Calculated properties

orthorhombic CsKAgSb in Pbcm / r2SCAN+rVV10 / formation energy: -0.49 eV atom⁻¹
rhombohedral LiCo$_{3}$Fe$_{2}$O$_{8}$ in R-3m / r2SCAN+U / formation energy: -1.50 eV atom⁻¹
orthorhombic CrGe$_{2}$O$_{6}$ in Pmn2$_{1}$ / r2SCAN+U / formation energy: -1.96 eV atom⁻¹
cubic AlSb (aluminum antimonide) in F-43m / r2SCAN meta-GGA / formation energy: -0.27 eV atom⁻¹; vs measured: formation enthalpy -50.4 kJ/mol (298 K)
orthorhombic GdNiAl$_{4}$ in Cmcm / r2SCAN meta-GGA / formation energy: -0.57 eV atom⁻¹
cubic LiCa$_{2}$Mg in Pm-3m / r2SCAN meta-GGA / formation energy: -0.04 eV atom⁻¹
monoclinic Li$_{2}$FeS$_{2}$ (lithium iron sulfide) in C2/m / r2SCAN meta-GGA / formation energy: -1.00 eV atom⁻¹
CuTaS3 in Pnma / DFT (PBE) / formation energy: -0.78 eV atom⁻¹
rhombohedral Sr$_{3}$LaCo$_{2}$Fe$_{2}$O$_{12}$ in R3 / r2SCAN+U / formation energy: -2.23 eV atom⁻¹
K3BiO4 in I-42m / DFT (PBE) / formation energy: -1.27 eV atom⁻¹
monoclinic Tl$_{2}$CuAu$_{3}$Se$_{3}$ in P2/c / r2SCAN+rVV10 / formation energy: -0.23 eV atom⁻¹
monoclinic SiPS$_{2}$ in P2/m / r2SCAN+rVV10 / formation energy: -0.51 eV atom⁻¹
NbMn$_{2}$ Laves phase / r2SCAN meta-GGA / formation energy: -0.06 eV atom⁻¹; vs measured: formation enthalpy -45.2 kJ/mol (at 298 K, by drop calorimetry)
tetragonal RbInSe$_{2}$ (rubidium indium diselenide) in I4/mcm / r2SCAN meta-GGA / formation energy: -1.11 eV atom⁻¹
rhombohedral GeTe (germanium telluride) in R-3m / HSEsol / formation energy: -0.07 eV atom⁻¹; vs measured: GeTe (R3m): formation enthalpy -7.8 kcal/mol (298 K)
cubic TaMnCo$_{2}$ in Fm-3m / r2SCAN meta-GGA / formation energy: -0.29 eV atom⁻¹
triclinic NiVOF$_{5}$ in P1 / r2SCAN+U+rVV10 / formation energy: -2.55 eV atom⁻¹
CaOsBH in P4/nmm / r2SCAN meta-GGA / formation energy: -0.45 eV atom⁻¹
C14 Laves phase Na2Ba in P63/mmc / r2SCAN meta-GGA / formation energy: -0.02 eV atom⁻¹
Rh2ZrIn in Fm-3m, no spin / r2SCAN meta-GGA / formation energy: -0.82 eV atom⁻¹
tetragonal Na$_{4}$SrSI$_{4}$ in P4$_{2}$/m / r2SCAN meta-GGA / formation energy: -1.65 eV atom⁻¹
PbMnF6 in R-3m / r2SCAN+U / formation energy: -2.61 eV atom⁻¹
SrLu2Al2O7 in I4/mmm / r2SCAN meta-GGA / formation energy: -3.51 eV atom⁻¹
orthorhombic RbKBiAs in P2$_{1}$2$_{1}$2$_{1}$ / r2SCAN+rVV10 / formation energy: -0.52 eV atom⁻¹